hexagonal Ga₂S₃, (0001) plane strained biaxially by +2%, remaining dimensions unchanged by GW (G0W0 from PBEsol) -> theoretical E_g 3.01 eV; vs observed: unstrained Ga2S3 (Cc): band gap 2.8 eV
tetragonal KS₈ (I4̄m2, No. 119) by HSE06 -> volume per atom 31.1 Å3/atom
MgHgSiGeP4 (I-4) by DSH -> theoretical E_g 2.13 eV
Cs2Rb2AuIBr2 (Cmmm) by r2SCAN -> formation energy from the elements -1.57 eV atom⁻¹
rhombohedral ordered Cd₀.₂₅Zn₀.₇₅O (R3m, No. 160), -0.8% biaxial strain parallel to (112̄0) by Hartree-Fock -> volume per atom 13.1 Å3/atom
BaCa (P-3m1) by HSE06 -> density of states N(E) averaged over approximately E_F ± 0.2 eV 1.176 states/eV per atom
orthorhombic SnCuAg (Imm2, No. 44) by PET-OMat-S (machine-learned potential) -> shear modulus (VRH average) 13.84 GPa, Young's modulus (Voigt–Reuss–Hill average) 39.17 GPa, Poisson's ratio (Hill) 0.415, polycrystalline longitudinal sound velocity 3.281 km/s, v_t (polycrystal) 1.252 km/s, Debye temperature from elastic constants 160.8 K
rhombohedral Y₂CBr₂ (R3̄m, No. 166), +1.2% [112̄0]/[0001] shear strain by PET-MAD-S 1.6+D3(BJ) (machine-learned potential) -> min. optical phonon freq. at Γ (imag. as negative) 80.22 1/cm
monoclinic AuRb₄I₂Cl (P2/m, No. 10), lattice parameters set to Cs₄AuI₂Cl values by r2SCAN -> ε(0) 8.4
β-cristobalite SiO₂ (I4̄2d, No. 122) by r2SCAN -> bulk modulus B_0 24 GPa; vs observed: SiO2 (rutile type, P42/mnm): bulk modulus 306 GPa (single crystal, Brillouin scattering)
orthorhombic Al₄Co₄TiTa (Cmmm, No. 65) by r2SCAN -> density of states N(E) averaged over approximately E_F ± 0.4 eV 0.657 states/eV per atom, spin polarisation in the vicinity of the Fermi level -40.87 %, maximum zone-centre vibrational frequency of the computational cell 347.6 1/cm, largest on-site spin moment 1.731 μB, formation energy referenced to the I4/mmm phases of TiCo₂Al₂ and TaCo₂Al₂ -9.771 meV per atom
hexagonal AuCaAs (P6̄m2, No. 187), +3% axial strain in the [11̄00] direction by r2SCAN -> min. optical phonon freq. at Γ (imag. as negative) 34.02 1/cm
Si2TiS3Se3 (P3m1) by RPA@r2SCAN -> formation energy from the elements -0.82 eV atom⁻¹
cubic TeF₆ (Im3̄m, No. 229), pressure: 8 GPa by HSE06+D3 -> theoretical E_g 7.45 eV
rhombohedral Ga₄HgP₄Te (R3m, No. 160), -3.6% biaxial strain parallel to (0001) by r2SCAN+rVV10 -> volume per atom 21.2 Å3/atom
BaMg2Cu2 (Fmmm) by PBEsol -> volume per atom 22.7 Å3/atom
cubic GaCo₂Ru (Fm3̄m, No. 225), lattice parameters set to FeCo₂Ga values by r2SCAN+SOC -> density of states N(E) averaged over approximately E_F ± 0.2 eV 0.349 states/eV per atom, largest on-site spin moment 1.615 μB, magnitude of the largest atomic orbital magnetic moment 0.048 μB
CaMgSi (F-43m) by PBEsol -> bulk modulus B_0 46 GPa
hexagonal In₃Ru₂Ta₃ (P6̄2m, No. 189) by PBEsol (remark: without LO-TO splitting) -> highest-frequency Γ mode without LO–TO splitting 188 1/cm
trigonal PdCo₄Fe (P3m1, No. 156) by EAM (force field) -> min. optical phonon freq. at Γ (imag. as negative) 57.21 1/cm
monoclinic LaSAt (C2/m, No. 12) by r2SCAN+D3(BJ) -> theoretical E_g 2.57 eV
NiAs-type PtSn (P63/mmc), +1.5% biaxial strain in the (0001) plane by HSE06 -> density of states N(E) averaged over approximately E_F ± 0.2 eV 0.309 states/eV per atom, average electron speed at the Fermi level 12.46 10⁵ m/s, E_strain 7.644 meV per atom, average of the two in-plane principal stresses (tension taken as positive) 4.112 GPa
La4Pt2Cu3Ag3 (Fmm2) by PBEsol -> density of states N(E) averaged over approximately E_F ± 0.4 eV 0.650 states/eV per atom, maximum zone-centre vibrational frequency of the computational cell 205.7 1/cm
MgCd3SSe3 (R3m), +2% biaxial strain in the (0001) plane by r2SCAN -> min. optical phonon freq. at Γ (imag. as negative) 30.55 1/cm